DFT results

- monoclinic ordered In0.25Al0.75P [Cm]: DFT (PBEsol) V/N 21.6 A^3/atom
- Ba4Cd4P4BrCl3 [R3m]: rev-vdW-DF2 V/N 29.7 A^3/atom
- tetragonal Al3As4S16Sc [I-4]: hybrid DFT (HSE06) V/N 25.4 A^3/atom
- Sc4Co5RhSn4 [Pm]: PET-OMat-S (machine-learned potential) V/N 17.0 A^3/atom
- monoclinic ordered Cu2ZnSiS3Te0.5Se0.5 [Pm]: SevenNet-0 (machine-learned potential) V/N 19.8 A^3/atom
- chalcopyrite In0.5Ga0.5As: DFT (PBEsol) V/N 25.3 A^3/atom
- Ruddlesden-Popper Ba2ZrO4 [I4/mmm]: DFT (r2SCAN) V/N 16.9 A^3/atom [experiment: volume 17.16 Å³/atom (diffraction)]
- tetragonal AlCaSi [I4_1md]: DFT (PBEsol) V/N 21.5 A^3/atom
- BaH4O2Br2 [C2/c]: DFT (PBEsol) V/N 15.3 A^3/atom
- triclinic ordered BaSb0.5As1.5P [P1]: hybrid DFT (HSE06) V/N 28.2 A^3/atom
- tetragonal ordered Mg0.5Zn0.5Te [I-42d]: DFT (r2SCAN) V/N 31.1 A^3/atom
- orthorhombic Ba3Bi2LiNa2Sb [Amm2]: DFT (PBEsol) V/N 34.3 A^3/atom
- monoclinic GeSeSn2Te3 [Cm]: hybrid DFT (HSE06) V/N 30.2 A^3/atom
- monoclinic BaIrO4PtS2 [C2]: DFT (r2SCAN) V/N 17.8 A^3/atom
- NbVNi12In2 [I4/mmm]: DFT (r2SCAN) V/N 12.0 A^3/atom
- monoclinic ordered Zr0.5Ti0.5I2 [Cm]: r2SCAN+D3(BJ) V/N 31.1 A^3/atom
- rhombohedral Hf3Ta3VZr2 [R3]: vdW-DF3-opt1 V/N 19.3 A^3/atom
- monoclinic Cl2HgO2Sn2 [C2/m]: MACE-MPA-0 (machine-learned potential) V/N 23.3 A^3/atom
- tetragonal Ir5ScTi4 [P4/mmm]: SevenNet-l3i5 (machine-learned potential) V/N 15.5 A^3/atom
- orthorhombic Bi3InTe6 [Cmc2_1]: hybrid DFT (HSE06) V/N 36.0 A^3/atom
- Bi2O2Te [I4/mmm]: DFT (r2SCAN) V/N 20.4 A^3/atom
- β-quartz germanium oxide: MACE-MPA-0+D3(BJ) (machine-learned potential) V/N 16.5 A^3/atom [experiment: GeO2 (P42/mnm): volume 9.26 Å³/atom (diffraction)]
- CrRu5 [P1]: DFT (r2SCAN) V/N 13.2 A^3/atom
- tetragonal Co2DySi2 [I4/mmm]: DFT (PBEsol) V/N 14.1 A^3/atom [experiment: volume 14.71 Å³/atom (diffraction)]
- HfSn2GeO8 [Cmmm]: MACE-MPA-0 (machine-learned potential) V/N 11.9 A^3/atom
- monoclinic ordered BiSbS1.5Te1.5 [P2/m]: r2SCAN+D3(BJ) V/N 29.8 A^3/atom
- tetragonal BaBiCdF [P4/nmm]: DFT (r2SCAN) V/N 27.0 A^3/atom
- rhombohedral Bi2CuRb5 [R-3m]: PET-OMat-S+D3(BJ) (machine-learned potential) V/N 40.7 A^3/atom
- Mg2Ag4SnGeSe8 [C2]: DFT (r2SCAN) V/N 26.6 A^3/atom
- cubic Co4Cr3Ge4Mn5 [P-43m]: MACE-MPA-0 (machine-learned potential) V/N 12.0 A^3/atom
- monoclinic C5Ta2Zr4 [C2/m]: DFT (LDA) V/N 12.9 A^3/atom
- monoclinic PdS4SeTa2Te [Cm]: r2SCAN+D3(BJ) V/N 21.1 A^3/atom